Computed values

crystal & space group & case & functional & remark & result & expt. \\
\hline
scheelite-type CsTcO$_{4}$ (001) surface & I4$_{1}$/a & thickness t = 10.4 Å & HSE06 hybrid DFT & - & electron affinity 3.19 eV & - \\
AuCuSi & F-43m & Co substituting for Cu, 1 in 8 & r2SCAN+rVV10 & - & near-Fermi-level density of states (DOS, window half-width ≈ 0.4 eV) 0.377 states/eV per atom & - \\
CaYO2Cl & C2/m & (010) surface, 5.9 Å film & HSE06 hybrid DFT & - & surface energy γ 0.78 J m⁻² & - \\
ordered Cd$_{0.2}$Zn$_{0.8}$S$_{0.4}$Te$_{0.6}$ & Cm & neutral sulfur monovacancy (next to 4 Zn), 30-atom supercell, referenced to the pure elements & PET-OMAD-S (machine-learned potential) & - & ΔE$_{f}$ 2.95 eV & - \\
Zr2Zn3 & P4/mbm & neutral Zr interstitial, 30-atom cell, Zr-rich & MACE-MPA-0 (machine-learned potential) & - & ΔE$_{f}$ -0.15 eV & - \\
NbIr (001) surface & Pmma & thickness t = 9.6 Å & HSE06 hybrid DFT & - & calculated VBM–CBM gap 0.00 eV & bulk NbIr (phase not stated): band gap = 0 eV (a metal, no gap) \\
Ti$_{3}$Nb$_{2}$Ru$_{5}$ (110) surface & P4/mmm & thickness t = 6.5 Å & r2SCAN meta-GGA & - & work function φ 4.58 eV & - \\
Co$_{6}$AlSi & P4/mmm & neutral silicon monovacancy, calculated in a cell of 32 atoms & DFT (PBEsol) & - & near-Fermi-level density of states (DOS, window half-width ≈ 0.4 eV) 1.247 states/eV per atom; spin polarization near the Fermi level -56.24 %; total magnetic moment per cell 28.47 μB; largest atomic spin magnetic moment 1.684 μB & - \\
ordered NiTe$_{0.5}$Se$_{1.5}$ & R$\bar{3}$m & two-dimensional crystal, 1 layer thick & r2SCAN+rVV10 & - & heat of formation -0.19 eV atom⁻¹ & - \\
YRu$_{4}$P$_{2}$ (001) surface & P4$_{2}$/mnm & thickness t = 5.6 Å & PET-MAD-S 1.6 (machine-learned potential) & - & surface energy γ 2.38 J m⁻² & - \\
NiWO4 & P21/c & - & DFT (PBEsol) & - & largest atomic spin magnetic moment 1.468 μB; arithmetic mean of the Voigt and Reuss shear moduli 89.31 GPa; E$_{VRH}$ 232.7 GPa; ν (Hill average) 0.303; polycrystalline P-wave velocity 6.280 km s⁻¹; polycrystalline transverse sound velocity 3.340 km s⁻¹ & NiWO4 (P2/c): ordered moment = 2.25 μB (single crystal, for Ni, single-crystal neutron diffraction) \\
CaZrIr$_{2}$Al (100) surface & I$\bar{4}$m2 & thickness t = 8.4 Å & r2SCAN+SOC & doubtful: it includes the strain energy of another functional's geometry & surface energy γ 1.46 J m⁻² & - \\
Ga3AlPAs3 & Pmm2 & neutral Ga-on-P antisite, 32-atom cell, from the pure elements & SevenNet-l3i5 (machine-learned potential) & - & ΔE$_{f}$ 2.12 eV & - \\
ordered Sc$_{0.5}$In$_{0.25}$Al$_{0.25}$N (110) surface & P4mm & thickness t = 6.7 Å & DFT (PBEsol) & - & calculated direct gap E$_{g}$,dir 1.336 eV & - \\
BeHgS2 & R3m & (11-20) surface, 5.6 Å film & LDA+SOC & - & calculated VBM–CBM gap 1.59 eV & - \\
TiPd$_{6}$In & P4/mmm & niobium replacing titanium, 1/4 substitution & DFT (PBEsol) & - & near-Fermi-level density of states (DOS, window half-width ≈ 0.4 eV) 0.449 states/eV per atom & - \\
LaAlS3 & R-3c & - & B3LYP & - & calculated VBM–CBM gap 2.56 eV & - \\
CaLaPTe (11$\bar{2}$0) surface & R3m & thickness t = 19.5 Å & r2SCAN meta-GGA & - & calculated VBM–CBM gap 0.99 eV & - \\
LaHfNO$_{2}$ & I2$_{1}$2$_{1}$2$_{1}$ & neutral nitrogen monovacancy, 30-atom supercell, referenced to the pure elements & SevenNet-l3i5+D3(BJ) (machine-learned potential) & - & ΔE$_{f}$ 4.65 eV & - \\
ScAg$_{2}$Zn (110) surface & P4mm & thickness t = 9.4 Å & DFT (PBEsol) & - & near-Fermi-level density of states (DOS, window half-width ≈ 0.2 eV) 0.675 states/eV per atom & - \\
CaLa$_{2}$P (11$\bar{2}$0) surface & R$\bar{3}$m & thickness t = 6.0 Å & HISS+SOC & - & work function φ 2.66 eV & - \\
P$_{2}$S$_{7}$ & P$\bar{1}$ & neutral phosphorus monovacancy (site 1 of 2), calculated in a cell of 36 atoms & r2SCAN+D3(BJ) & - & total magnetic moment per cell 1 μB; largest atomic spin magnetic moment 0.312 μB & - \\
La$_{2}$AgAl$_{7}$ & P$\bar{4}$m2 & neutral lanthanum self-interstitial, calculated in a cell of 30 atoms & r2SCAN+D3(BJ)-ATM+SOC & - & near-Fermi-level density of states (DOS, window half-width ≈ 0.4 eV) 0.407 states/eV per atom & - \\
Mg$_{3}$La$_{3}$Au$_{2}$In & P$\bar{6}$2m & - & r2SCAN meta-GGA & - & near-Fermi-level density of states (DOS, window half-width ≈ 0.2 eV) 0.757 states/eV per atom & - \\